GW (G0W0 from HSE06) run on hexagonal ZrSiO₄ [P6₃mc] finished: calculated energy band gap = 7.4 eV; vs experimental value: ZrSiO4 (I41/amd): band gap = 7.1 eV (estimate from synchrotron-excited luminescence spectra)
DFT-LDA run on orthorhombic Mg₂CdSc₆Ga₃ [Cmmm] finished: calculated energy band gap = 0.0 eV
HSE06+D3(BJ) run on Hf3ZrS2Se4Te2 [Cm] finished: calculated energy band gap = 0.2 eV
GW (G0W0 from PBEsol) run on perovskite LaYO₃ finished: calculated energy band gap = 7.5 eV
r2SCAN meta-GGA run on orthorhombic K₄Ga₃BC₄ [Imm2] finished: calculated energy band gap = 0.2 eV
MS1 run on γ-TiAl finished: calculated energy band gap = 0.0 eV; vs experimental value: TiAl (phase not stated): band gap = 0 eV (metallic, no gap)
LDA (VWN) run on NiAs-type MgTe [P63/mmc], +0.5% biaxial strain in the (0001) plane finished: calculated energy band gap = 0.7 eV; vs experimental value: unstrained MgTe (phase not stated): band gap = 3.5 eV (approximate)
WC run on hexagonal KIF₂ [P6₃/mmc] finished: calculated energy band gap = 1.5 eV
r2SCAN meta-GGA run on tetragonal K₃In₂Br₅ [I4/mmm], shear strain of +2.25% between the [110] and [001] directions finished: calculated energy band gap = 2.1 eV
HSE06 hybrid DFT run on trigonal ScTlSnBr₆ [P312], under uniaxial strain of -1.5% in the [11̄00] direction finished: calculated energy band gap = 3.5 eV
HSE06 hybrid DFT run on trigonal Sc₃Zn₂Ga [P3̄m1] finished: calculated energy band gap = 0.0 eV
B3PW91 run on orthorhombic CuCrO₂ [Cmcm], under uniaxial strain of +3% in the [100] direction finished: calculated energy band gap = 3.5 eV; vs experimental value: unstrained CuCrO2 (R-3m): band gap = 3.2 eV
HSE06 hybrid DFT run on rhombohedral Sr₃In₄O₉ [R32] finished: calculated energy band gap = 3.0 eV
DFT-LDA run on monoclinic Cu₂ZnIn₂Se₃S₂ [Cm] (remark: doubtful: the gap is so narrow that the bands may be crossed or inverted) finished: calculated energy band gap = 0.0 eV
r2SCAN meta-GGA run on δ-WN [P-6m2], +2.25% shear strain between [0001] and [1-100] finished: calculated energy band gap = 0.0 eV
HSE12s run on orthorhombic V₃In [Cmmm] finished: calculated energy band gap = 0.0 eV; vs experimental value: V3In (A15, Pm-3n): band gap = 0 eV (a metal, no gap)
HSE06 hybrid DFT run on hcp Mg [P6₃/mmc], -3.6% uniaxial deformation along [112̄0], cell otherwise fixed finished: calculated energy band gap = 0.0 eV; vs experimental value: unstrained Mg (hex, P63/mmc): band gap = 0 eV (a metal, no gap)
DD-RSH-CAM run on tetragonal Al₃P₂As [I4̄m2], under 2 GPa finished: calculated energy band gap = 2.2 eV
TASK run on Na2CaSnSTe3 [Cm], +1% biaxial strain in the (100) plane finished: calculated energy band gap = 2.0 eV
HSE06 hybrid DFT run on orthorhombic BeCdZn₂S₄ [Amm2] finished: calculated energy band gap = 3.0 eV
HSE06+D3 run on monoclinic GaCl₂I [C2/m] finished: calculated energy band gap = 4.1 eV
vdW-DF3-opt1 run on Mg2ScCu [F-43m] finished: calculated energy band gap = 0.0 eV
HSE06 hybrid DFT run on tetragonal EuPtSn₂Si [I4mm] finished: calculated energy band gap = 0.0 eV
DFT (PBEsol) run on rhombohedral InGa₆Sb₅As₂ [R3m] finished: calculated energy band gap = 0.0 eV